HSE predicts that Mo4SnPb3O16 (R3) has a cell volume per atom of 17.6 Å^3/atom.
r²SCAN gives AuCu2Mg (No. 139) a cell volume per atom of 14.4 Å^3/atom.
r²SCAN predicts that Cu2GaNi2Zr (No. 44) ((001) in-plane biaxial strain of +1%) has a cell volume per atom of 13.3 Å^3/atom.
PET-MAD-S 1.6 (machine-learned potential) predicts that STe (No. 194) (remark: doubtful: it relaxed to a cell whose proportions differ from the given one's by over 8%) has a cell volume per atom of 23.6 Å^3/atom.
HSE predicts that Si2Ge3C (Imm2) has a cell volume per atom of 17.8 Å^3/atom.
PET-OMat-S (machine-learned potential) gives Cl4Rb3Tl (No. 139) ((100) in-plane biaxial strain of -1.5%) a cell volume per atom of 35.9 Å^3/atom.
HSE gives MoO4Pt (No. 109) a cell volume per atom of 10.9 Å^3/atom.
GGA-PBEsol gives GaGeHf (No. 74) a cell volume per atom of 17.2 Å^3/atom.
HSE gives Ba2Cd2In (No. 71) a cell volume per atom of 35.5 Å^3/atom.
optB86b-vdW gives In3NaSb2Te2 (No. 115) a cell volume per atom of 37.1 Å^3/atom.
PET-MAD-S 1.6 (machine-learned potential) predicts that BrCl5GeRbTl (No. 44) has a cell volume per atom of 27.8 Å^3/atom.
In the lab, unstrained AgAlS2 (P3m1) shows a volume of 18.14 Å³/atom (diffraction). r²SCAN predicts that AgAlS2 (P3m1) (-1.6% biaxial strain in the (11-20) plane) has a cell volume per atom of 17.9 Å^3/atom.
GGA-PBEsol gives MgPb4S2Se3 (No. 71) a cell volume per atom of 25.7 Å^3/atom.
r²SCAN gives ordered Ba0.5Sr0.5Mg2As2 (No. 12) a cell volume per atom of 26.0 Å^3/atom.
LDA predicts that BiRbSTe (No. 160) has a cell volume per atom of 31.9 Å^3/atom.
HSE predicts that Ag8Al (No. 139) has a cell volume per atom of 17.4 Å^3/atom.
GGA-PBEsol predicts that C2MoZr (No. 160) has a cell volume per atom of 14.1 Å^3/atom.
SOGGA predicts that HfRu3TaTi (No. 156) has a cell volume per atom of 15.2 Å^3/atom.
HSE gives Al4Sc3Sn4Y (No. 8) a cell volume per atom of 21.8 Å^3/atom.
AM05 gives Mg4BiSbN6 (Cm) a cell volume per atom of 14.4 Å^3/atom.
PBE0 predicts that ordered Cd0.25Hg0.25Zn0.5Se (No. 111) has a cell volume per atom of 26.0 Å^3/atom.
When AuCa3N (Pm-3m) is measured, the volume is 22.42 Å³/atom (diffraction). HSE03+SOC gives cubic antiperovskite AuCa3N a cell volume per atom of 22.4 Å^3/atom.
r2SCAN+rVV10 gives GeLi2S2Se2Sr (No. 5) a cell volume per atom of 22.3 Å^3/atom.
PET-OMat-S (machine-learned potential) predicts that K2YSbTe4 (P2/m) has a cell volume per atom of 36.5 Å^3/atom.
LDA gives δ-Al3Ni2 a cell volume per atom of 13.2 Å^3/atom.
r2SCAN+D3(BJ) gives AuC2N3 (No. 63) a cell volume per atom of 13.7 Å^3/atom.
WC gives Ta5Mo (C2/m) a cell volume per atom of 17.3 Å^3/atom.
HSE gives S3ScSe3Y5 (No. 8) a cell volume per atom of 21.9 Å^3/atom.
GGA-PBEsol gives chalcopyrite zinc tin diphosphide (-1.5% uniaxial strain parallel to [110]) a cell volume per atom of 22.1 Å^3/atom.
MACE-MPA-0 (machine-learned potential) predicts that Al3In3N5P (No. 156) has a cell volume per atom of 14.2 Å^3/atom.
When CuInS2 (I-42d) is measured, the volume is 21.04 Å³/atom (diffraction). HSE predicts that chalcopyrite copper indium disulfide (No. 122) has a cell volume per atom of 21.5 Å^3/atom.
GGA-PBEsol predicts that BaSrFe2C6 (Fm-3m) has a cell volume per atom of 11.8 Å^3/atom.